Calculated properties

monoclinic Cd4Se2STe (Pm, No. 6) / DSH / calculated band gap: 1.56 eV
HfRhPtIn (I-4m2) / PBEsol+DMFT / calculated band gap: 0.00 eV
LiScAlBiO6 (R3), +1.5% uniaxial strain along [1-100] / DD-r²SCANH / calculated band gap: 3.46 eV
orthorhombic W2Ga intermetallic (Fmmm, No. 69) / HSE / calculated band gap: 0.00 eV
hexagonal SrZnGa4 intermetallic (P6/mmm, No. 191) / AM05 / calculated band gap: 0.00 eV
trigonal Y3CuZn2 intermetallic (P-3m1, No. 164), on the lattice of Y3AuZn2 / r²SCAN+SOC / calculated band gap: 0.00 eV
monoclinic CrW2 intermetallic (C2/m, No. 12) / r²SCAN / calculated band gap: 0.00 eV
orthorhombic ZnSn5 intermetallic (Cmmm, No. 65) / HSE / calculated band gap: 0.00 eV
Zn2SSe (P3m1) / HSE / calculated band gap: 2.68 eV
orthorhombic Rh3AsP (I212121, No. 24), +2.4% biaxial strain in the (100) plane / PBEsol+DMFT / calculated band gap: 0.00 eV
tetragonal NaMgAsO4 (I-4, No. 82), at 5 GPa / HISS / calculated band gap: 7.19 eV
CsKPtH2 (R3m), on the lattice of CsRbPtH2 / RS-DDH / calculated band gap: 4.15 eV
GaAl2Sb3 (P3m1), at 4 GPa / evGW0@r²SCAN / calculated band gap: 1.51 eV
orthorhombic CsCuSe (cesium copper selenide) (Cmcm, No. 63) / PBEsol+U / calculated band gap: 1.96 eV
orthorhombic Sr2PdPtGe6 (strontium palladium platinum germanide) (Amm2, No. 38) / LDA+SOC / calculated band gap: 0.00 eV
rhombohedral Cd5ZnSSe5 (R3, No. 146), +0.5% biaxial strain in the (0001) plane / GGA-PBEsol / calculated band gap: 0.72 eV
ScRhNi2 (P4/mmm) / LDA / calculated band gap: 0.00 eV
orthorhombic Mg3ZnO4 (magnesium zinc oxide) (Cmmm, No. 65) / HSE / calculated band gap: 5.28 eV
tetragonal CaAuPdGe2 (calcium gold palladium germanide) (I-4m2, No. 119) / optB88-vdW / calculated band gap: 0.00 eV
cubic NbLiCu4 intermetallic (F-43m, No. 216), on the lattice of NbPdCu4 / MS1 / calculated band gap: 0.00 eV
monoclinic MgCd2ZnS3O (Pm, No. 6) / r²SCAN / calculated band gap: 0.98 eV
orthorhombic Be2Cd2STe3 (Pmm2, No. 25) / EV93 / calculated band gap: 1.60 eV
FeSi-type ruthenium monosilicide / PBE0 / calculated band gap: 1.39 eV [experiment: band gap = 0.31 eV (activated resistivity)]
Sr2AlO3H (I4mm), +3% biaxial strain in the (110) plane / r²SCAN / calculated band gap: 4.20 eV